First-principles data

When Pd3 Si1 (Pm-3m) is calculated with rev-vdW-DF2, the lowest optical-branch frequency at the BZ center (negative for an imaginary mode) is -50.29 cm-1.
When Co1 Ni1 Ru2 Si4 Sr4 (P1) is calculated with DFT-LDA, the DOS within ~0.4 eV of EF is 0.624 states/eV per atom.
When Sc4IrNi2Zn (R-3m) (-1.5% uniaxial strain along [1-100]) is calculated with MACE-MPA-0 (machine-learned potential), the volume is 16.8 Å3/atom.
When Al3 Co2 Fe7 (Cm) is calculated with PET-OMat-S (machine-learned potential), the polycrystalline shear modulus in the Voigt-Reuss-Hill approximation is 53.11 GPa, the polycrystalline Young's modulus (Hill) is 141.9 GPa, the Poisson's ratio νH in the Hill approximation is 0.336, the polycrystalline longitudinal sound velocity is 5.550 km s⁻¹, the vt (polycrystal) is 2.760 km s⁻¹ and the Debye temperature derived from elastic moduli is 406.1 K.
We ran HSE12 on Au1 Pt3 Y2 (P4mm) (keeping the Y2AuAg3 lattice) (remark: doubtful) and found that its DOS within ~0.2 eV of EF is 0.344 states/eV per atom.
When Ni1 Si3 Zr1 (P2/m) is calculated with GGA-PBEsol, the average distance from the Zr site to its 14 nearest neighbors is 2.935 Å.
We ran rev-vdW-DF2 on a two-dimensional structure of Mo2 S6 W1 (under an in-plane biaxial strain of +3%) and found that its E_vac − E_CBM is 4.82 eV.
We ran GFN1-xTB (tight binding) on C1 Ge2 Si5 (P3m1) and found that its volume is 19.8 Å3/atom.
We ran TASK on InAsO4 (P21/c) and found that its calculated smallest direct gap is 1.979 eV.
Experimentally, C18H10Cl2O2S2 (P-1) at ambient pressure has an optical gap of 2.08 eV (295 K, optical spectroscopy). We ran r²SCAN50 on C18H10Cl2O2S2 (P-1) (under 3 GPa pressure) and found that its calculated smallest direct gap is 4.209 eV.
We ran vdW-DF on S8 Sb3 V1 (R-3m) (keeping the VSb3Se8 lattice) and found that its net magnetization is 0.13 μ_B/atom.
In experiments on Ag2 S4 Sn1 Zn1 (I-42m), a = 5.786, c = 10.829 Å (pirquitasite, stannite type). In experiments on Ag2 S4 Sn1 Zn1 (pirquitasite, I-4), the density is 4.822 g/cm³ (calculated from X-ray cell, X-ray diffraction). We ran HSE on Ag2 S4 Sn1 Zn1 (I-42m) and found that its lattice parameter along the a axis is 5.510 Å, its length of lattice vector c is 12.21 Å, its mass density is 4.728 g/cm³, its avg. NN distance rNN is 2.425 Å, its shortest center-to-vertex distance in the Sn coordination polyhedron is 2.414 Å and its maximum first-shell bond length around tin is 2.414 Å.